Simulation summary

Task: estimate the vdW-DF-C09 result for Ti4CuTe8 (F-43m).
Answer: density of electronic states g(E) within roughly 0.4 eV on either side of the Fermi level 0.729 states/eV per atom

Task: estimate the HSE06 result for the As(O) defect (site 3 of 3) in InMoO4F (C2/m) (substitution level 1/16).
Answer: computed largest energy gap near the Fermi level 2.093 eV, computed HOMO-LUMO gap 2.093 eV, total magnetization of the cell 1 Bohr magnetons and largest local magnetic moment (spin contribution) 0.435 Bohr magnetons

Task: estimate the HSE06 result for V3Ir5 (Amm2).
Answer: density of electronic states g(E) within roughly 0.4 eV on either side of the Fermi level 0.546 states/eV per atom

Task: estimate the HSE06 result for the Pd(As) defect in cadmium diarsenide (I4122) (substitution level 1/16).
Answer: computed largest energy gap near the Fermi level 0.637 eV and computed HOMO-LUMO gap 0.000 eV
As measured, undoped CdAs2 (I4122) has a band gap of 0.99 eV (300 K, optical absorption).

Task: estimate the r²SCAN+D3(BJ) result for a nanosheet of 1T-TiSSe (number of layers: 2).
Answer: density of electronic states g(E) within roughly 0.2 eV on either side of the Fermi level 0.195 states/eV per atom

Task: estimate the HSE06 result for ruthenium monoboride(11-20) surface (P-6m2) (9.9 Å thick).
Answer: work function φ 4.28 eV

Q: What does r2SCAN give for V2NiCu(110) surface (P4/mmm) (7.0 Å thick)?
A: The work function φ is 4.25 eV.

Q: What does HSE06 give for the (110) surface of V5Sb4 (I4/m) (6.9 Å film)?
A: The computed band gap is 0.00 eV.

Task: estimate the r2SCAN result for Pb substituting for Al in Cs2LiAlCl6 (Fm-3m) (1 in 4).
Answer: energy of substitution 3.17 eV

Q: What does r²SCAN+D4 give for CdHg2Zn2Te5 (C2)?
A: The electron band mass is 0.06 m₀.

Task: estimate the HSE06 result for Ge2Mg2SeS2Te (Cm).
Answer: 50th-percentile optical transition energy 3.984 eV and mixing energy relative to Ge2Mg2S3Te and Ge2Mg2Se3Te in the Cm structure 6.206 meV per atom

Q: What does RPA@r²SCAN give for Mo5WSi2 (P-4m2)?
A: The E_form is -0.24 eV per atom.

Task: estimate the PET-OMat-S (machine-learned potential) result for ScHfN2 (R-3m).
Answer: E_form -1.97 eV per atom

Task: estimate the MACE-MPA-0 (machine-learned potential) result for Ti6NO2(11-20) surface (P-31m) (5.1 Å thick).
Answer: E_surf 2.18 J/m²

Task: estimate the r²SCAN+D3(BJ) result for a sheet of IrNiSe4 (C2/m) (2 layers).
Answer: work function φ 5.51 eV

Task: estimate the TASK result for MgHgS2(100) surface (Pna21) (14.2 Å thick).
Answer: EA 3.56 eV